Computed values

Crystal  Symmetry  System  Method  Remark  Result  measured
GeTi2O6  C2  -  DFT-PBEsol  doubtful  mean electron mass 1.66 m_e  -
FeMgPbH6  F-43m  -  DFT-r2SCAN  -  calculated band gap 1.2 eV  -
CuInO  P-42m  -  DFT-PBE  -  volume 18 Å³/atom  -
NbRu4CrN6  P-3m1  -  PET-OMat-S (machine-learned potential)  -  elastic constant C44 68.81 GPa; Poisson's ratio (Hill average) 0.383; longitudinal speed of sound in a polycrystal 6.443 km/s; transverse speed of sound in a polycrystal 2.808 km/s; elastic Debye temperature 442.0 K  -
tetragonal NaNbO3  P4/mbm  -0.5% biaxial strain in the (100) plane  DFT-PBEsol  -  energy relative to the unstrained cell 0.777 meV/atom; mean in-plane stress, positive in tension -1.844 GPa  -
zinc-blende SiGe  -  -  DFT (LDA)  doubtful: it includes the strain energy of another functional's geometry  energy relative to the P3m1 structure -11.11 meV/atom  -
Be  P4_2/mnm  -  rVV10  -  volume 8 Å³/atom  Be (P63/mmc): volume 8.11 Å³/atom (diffraction)
NiFe2Mo2Si4  P3m1  -  MACE-MPA-0 (machine-learned potential)  -  bulk modulus 164 GPa  -